Simulation summary

With BLYP, we obtain for monoclinic RuPSe (No. 14) (+1.5% isotropic strain within the (001) plane) a volume of 18.5 Å³/atom.
Calculations on tetragonal ordered La5Mg0.5Cd0.5 (No. 139) with HSE yield a volume of 36.2 Å³/atom.
With r²SCAN, we obtain for trigonal MgZn7S6O2 (No. 156) a volume of 17.6 Å³/atom.
With PET-OMat-S (machine-learned potential), we obtain for CuSnBi (F-43m) a volume of 25.1 Å³/atom.
Calculations on rhombohedral In3Ga5P2As6 (No. 160) (at 3 GPa) with r2SCANh+SOC yield a volume of 23.1 Å³/atom.
Calculations on tetragonal Zn3AlO4 (No. 121) with r²SCAN yield a volume of 11.8 Å³/atom.
Calculations on η-AuSn4 (Ccce) (-0.8% uniaxial strain along [001]) with HSE yield a volume of 25.3 Å³/atom. In the lab, unstrained AuSn4 (Aea2) shows a volume of 24.84 Å³/atom (diffraction).
With PET-OMat-S (machine-learned potential), we obtain for tetragonal B2AsSb (No. 115) (uniaxially strained by -1.5% along [001]) a volume of 16.0 Å³/atom.
With GGA-PBEsol, we obtain for tetragonal ordered CdS0.75Se0.25 (No. 139) (uniaxially strained by -2% along [100]) a volume of 20.1 Å³/atom.
With GGA-PBEsol, we obtain for orthorhombic Sr2Au3Si (No. 25) a volume of 23.9 Å³/atom.
With SevenNet-l3i5 (machine-learned potential), we obtain for orthorhombic NbMoRh2Pt2Zn2 (No. 21) a volume of 15.2 Å³/atom.
With LDA, we obtain for monoclinic ZrReSn2S8 (No. 12) a volume of 21.8 Å³/atom.
With MACE-MPA-0 (machine-learned potential), we obtain for Zn2Cd2SeTe3 (C2) a volume of 31.3 Å³/atom.
Calculations on orthorhombic Ga2Al2PAs3 (No. 42) (-0.75% isotropic strain within the (001) plane) with r2SCAN+D4 yield a volume of 21.8 Å³/atom.
Calculations on tetragonal SrAlPt2Sn (No. 119) with LDA yield a volume of 20.8 Å³/atom.
Calculations on 1T-zirconium ditelluride (No. 164) with HSE06+D3(BJ) yield a volume of 27.7 Å³/atom.
Calculations on Pb2FeO2F2 (I4/mmm) with GGA-PBEsol yield a volume of 14.9 Å³/atom.
With r2SCAN-L, we obtain for tetragonal TaPd2Ni (No. 123) a volume of 14.6 Å³/atom.
With r²SCAN, we obtain for Ba3ZnO (Pm-3m) a volume of 32.5 Å³/atom.
Calculations on orthorhombic ordered MgTe0.75Se0.25 (No. 38) with BEEF-vdW yield a volume of 34.2 Å³/atom.
With HSE06+D3(BJ), we obtain for monoclinic SbNS2F6 (No. 12) (at 3 GPa) a volume of 14.8 Å³/atom.
Calculations on trigonal BaMgPd2Zn2 (No. 164) (+1% isotropic strain within the (11-20) plane) with PET-OMat-S (machine-learned potential) yield a volume of 22.3 Å³/atom.
With r2SCAN+D3(BJ), we obtain for rhombohedral ordered In0.75Ga0.25Se (No. 160) (+1.5% isotropic strain within the (0001) plane) a volume of 28.8 Å³/atom.
With GFN1-xTB (tight binding), we obtain for rhombohedral Ga4P3Bi (No. 160) a volume of 25.8 Å³/atom.